Computed values

A (111)-cut slab of Rb<sub>2</sub>S (t ≈ 9 Å, outermost Rb atoms replaced with K) was studied in HSE06@PBE, where its electron affinity equals 1.28 eV.
Within GGA-PBE, the (001) surface of InAlO3 (space group C2/m) (11.7 Å film) is found to have an electron affinity of 5.42 eV.
Within HSE06@PBE, a (10-10)-oriented surface of wurtzite CdSe (space group P6<sub>3</sub>mc) (14.9 Å thick) is found to have an electron affinity of 4.40 eV. Measurements on CdSe (P63mc) find an electron affinity of 4.87 eV (photoemission ionisation energy minus band gap).
A (100)-oriented surface of AlIn<sub>2</sub>NAs<sub>2</sub> (space group Imm2) (7.7 Å thick) was studied in GGA-PBEsol, where its electron affinity equals 4.59 eV.
A (001) film of CdO (about 12 Å thick, with Zn for the outermost Cd) was studied in r²SCAN, where its electron affinity equals 5.71 eV.
Within LDA, the (10-10) surface of wurtzite ZnS (space group P63mc) (9.7 Å film) is found to have an electron affinity of 3.80 eV. In the lab, ZnS (phase not stated) shows an electron affinity of 3.82 eV (300 K).
Within PBE0@PBE, a (100)-oriented surface of beta-Ga<sub>2</sub>O<sub>3</sub> (12.1 Å thick) is found to have an electron affinity of 4.38 eV. Measurements on the (100) surface of Ga2O3 (C2/m) find an electron affinity of 4 eV (single crystal, (100) face, photoemission spectroscopy).
A (11-20)-cut slab of ordered Mg<sub>0.5</sub>Zn<sub>0.5</sub>Se (around 8 Å thick, {110} surface in the parent cubic setting, substitutional O on the outermost Se sites) was studied in GGA-PBEsol, where its electron affinity equals 3.72 eV.